First-principles data

compound; space group; system; method; average volume per atom [Å³ per atom]; observed
Fe5PtPdNi; Immm; -; EAM (force field); 12.2; -
La4SnTe4; #12; -; r²SCAN; 39.3; -
InGaMgO4; #160; +0.8% biaxial strain parallel to (0001); LDA; 11.4; -
WNb6; #139; -; PBEsol; 17.1; -
YSCl; Pmmn; -; HSE06+D3; 27.3; -
C2Br6Zn; #14; under an applied pressure of 2 GPa; r2SCAN+D3(BJ); 25.3; -
C12H4N2Se2; #2; -; HSE06+D3; 13.5; -
C8H20Cl4Se2Sn; #14; under an applied pressure of 1 GPa; r2SCAN+D3(BJ); 10.9; C8H20Cl4Se2Sn (P21/c) at ambient pressure: volume = 11.92 Å³/atom (120 K, diffraction)
CdHgSTe; #156; +1.5% biaxial strain parallel to (11-20); LDA; 29.4; -
Sr2Bi2O2Se3; #12; -3% biaxial strain parallel to (001); HSE06; 23.8; unstrained Sr2Bi2O2Se3 (P21/c): volume = 24.33 Å³/atom (295 K, diffraction)
SrAg2Al2; #129; -; HSE06; 22.3; -
Zr3PdNi3As4; #6; -; PBEsol; 16.2; -